At the hybrid DFT (HSE06) level, ZrNbGe2 in P-6m2 (at 5 GPa) shows a density of electronic states g(E) within roughly 0.2 eV on either side of the Fermi level of 0.378 states/eV per atom and a mean Fermi velocity ⟨v_F⟩ of 6.938 10⁵ m/s.
At the DFT (r2SCAN) level, BaZrO₃ in P2₁/m, #11 (in the BaTiO₃ lattice) shows a calculated bandgap energy of 3.62 eV. Experiment gives unstrained BaZrO3 (perovskite, Pm-3m) a band gap of 5.0 eV (powder, optical spectroscopy).
At the PBEsol+D3(BJ) level, ordered Ba₀.₅Sr₀.₅O₂ in C2/m, #12 shows a ΔH_f of -2.03 eV atom⁻¹.
According to DFT (r2SCAN), AmO₂ in I4₁/amd, #141 (remark: doubtful) has a calculated bandgap energy of 0.00 eV.
According to M06-HF, Al₄CO₄ in Cmc2₁, #36 (+2% equibiaxial strain in (001)) has a calculated minimum vertical band gap of 10.24 eV.
At the DFT-PBEsol level, Cd₂SbCl in R3m, #160 shows a B_0 of 28 GPa.
At the hybrid DFT (HSE06) level, Au6NiBi in P4/mmm shows a ΔH_f of 0.11 eV atom⁻¹.
At the HSE06@PBE level, GaAl₅As₆ in Pmm2, #25 (-1.2% equibiaxial strain in (001)) shows a calculated bandgap energy of 1.98 eV.